Calculated properties

Compound  Space group  Case  Functional  Result  experiment
CsTlCu2I4  I222  -  HSE  computed direct band gap 4.035 eV  -
GeSi13  Cm  +1.6% uniaxial strain along [010]  GFN1-xTB (tight binding)  computed direct band gap 0.528 eV  -
h-BN  P63/mmc  +1.5% uniaxial strain along [1-100], other dimensions held  non-SCC DFTB+LJ (tight binding)  computed direct band gap 3.378 eV  BN (hexagonal layered, P63/mmc): smallest direct gap = 6.36 eV (film, 300 K, photocurrent excitation spectroscopy)
B1 barium oxide  -  sheared by +3% between the [001] and [110] axes  HSE  computed direct band gap 3.331 eV; E_strained − E_unstrained 2.058 meV per atom; shear stress σ_s 1.115 GPa  unstrained BaO (NaCl type, Fm-3m): smallest direct gap = 3.98 eV (single crystal, 2 K, direct gap at X point)
SiGe  P6̄m2, no. 187  -  r²SCAN  computed direct band gap 0.978 eV  -
Cu₂CdTiSe₂Te₂  Fmm2, no. 42  -  GGA-PBEsol  computed direct band gap 0.423 eV  -
C₉H₁₁NO₃  P1, no. 1  under 2 GPa  DD-r2SCANH  computed direct band gap 5.998 eV  -
Sr₂SO  Pmma, no. 51  -  HSE  computed direct band gap 2.350 eV  -
SbVO₄  Cmc2₁, no. 36  lattice parameters set to SbNbO₄ values  HSE  computed direct band gap 3.351 eV  -
YNaGe2S4  P2/m  -  GGA-PBEsol  computed direct band gap 1.072 eV  -
strontium orthostannate (Sr₂SnO₄)  P4₂/ncm, no. 138  under biaxial strain of +3.6% in the (001) plane, other dimensions fixed  GGA-PBEsol  computed direct band gap 2.418 eV  unstrained Sr2SnO4 (Cmce): optical gap = 4.6 eV (roughly, at an unstated temperature, by optical absorption)
NaBeAs  P6₃/mmc, no. 194  under biaxial strain of +2% in the (101̄0) plane, other dimensions fixed  HSE12s  computed direct band gap 1.985 eV  -
chalcopyrite CuBS₂  -  -  vdW-DF-cx  computed direct band gap 1.729 eV  optical gap = 3.61 eV (at an unstated temperature, by diffuse reflectance, on a powder)
C₁₈H₈N₄O₂  C2/m, no. 12  -  HSE06+D3(BJ)  computed direct band gap 2.816 eV  -
carbon dioxide (CO₂)  Pa3̄, no. 205  under 1.5 GPa  LAK  computed direct band gap 7.288 eV  -
C₄H₁₂I₄N₂  P1̄, no. 2  under 6 GPa  HSE  computed direct band gap 2.537 eV  -
Sr₃Sc₂O₆  I4/mmm, no. 139  sheared by +6.75% between the [100] and [001] axes  RS-DDH  computed direct band gap 4.781 eV  -
Sc2S2Se  Immm  -  HSE  computed direct band gap 2.620 eV; hole effective mass (harmonic mean over directions) 0.340 m_0  -
rubidium germanium chloride (RbGeCl₃)  R3̄, no. 148  -  r²SCAN  computed direct band gap 4.575 eV  RbGeCl3 (P21/m): optical gap = 3.9 eV (powder, UV-visible absorption edge)
C₂₉H₂₃OP  Cc, no. 9  under 0.5 GPa  r2SCAN+D3(BJ)  computed direct band gap 3.735 eV  -
Ga₂Al₄AsSb₅  P3m1, no. 156  -  BLYP  computed direct band gap 0.197 eV  -
barium metaniobate (BaNb₂O₆)  Pmma, no. 51  biaxially strained by -0.8% in the (010) plane  LDA  computed direct band gap 2.383 eV  unstrained BaNb2O6 (C2221): band gap = 3.77 eV (powder, diffuse reflectance)
Zn₈S₆TeSe  Pm, no. 6  -  HSE  computed direct band gap 1.738 eV  -
wolframite-type indium niobate  -  [010] axis strained by +1.5%, remaining dimensions unchanged  HSE  computed direct band gap 4.867 eV; median optical transition energy E_med 8.727 eV  -
C₇H₄BrNO  P2₁, no. 4  under 4 GPa  HSE06+D3  computed direct band gap 3.472 eV  -
ScGa2AlN4  Pm  -  GGA-PBEsol  computed direct band gap 2.763 eV  -
C₂H₄P₄  Cc, no. 9  -  HSE06+D3(BJ)  computed direct band gap 1.944 eV; hole effective mass (harmonic mean over directions) 0.832 m_0  -
Au₂C₂N₂SeS  Pm, no. 6  -  r²SCAN  computed direct band gap 2.574 eV  -
CaSnTeO₆  P312, no. 149  -  HSE  computed direct band gap 4.916 eV; hole effective mass (harmonic mean over directions) 3.764 m_0  -
Föppl-structure lithium peroxide  -  -  ωB97X  computed direct band gap 10.10 eV  optical gap = 3.0 eV (powder, 295 K, UV/Vis diffuse reflectance)
Pb2Sn6Se7S  Cm  -  mBJ  computed direct band gap 1.045 eV  -
Ga2ScAlO6  C2/m  -  r²SCAN  computed direct band gap 2.498 eV  -